| Crystal | Symmetry | System | Functional | Cell volume per atom [Å^3/atom] | experiment |
|---|---|---|---|---|---|
| Ge1 Sn3 Ta4 | Cmmm, #65 | - | hybrid DFT (HSE06) | 19 | - |
| Al1 In1 Sn2 | P4/mmm, #123 | - | DFT (LDA) | 24 | - |
| Ag6 Au1 Cd2 Zn3 | C2/m, #12 | - | DFT (r2SCAN) | 17 | - |
| Ba2 Cu1 | I4/mmm, #139 | - | DFT-PBEsol | 37 | - |
| Pb3 Se2 Te2 Zn1 | Amm2, #38 | - | DFT (r2SCAN) | 31 | - |
| TiAl3-type VPt₃ | - | (100) biaxial strain, ε = +1% | BEEF-vdW | 15 | unstrained VPt3 (I4/mmm): volume 14.36 Å³/atom (diffraction) |
| Cd4Zn2SeS3Te2 | C2 | - | MACE-MPA-0 (machine-learned potential) | 28 | - |
| Bi2Te2S | C2/m | - | r2SCAN+D3(BJ) | 32 | Bi2Te2S (R-3m): volume 32.29 Å³/atom (diffraction) |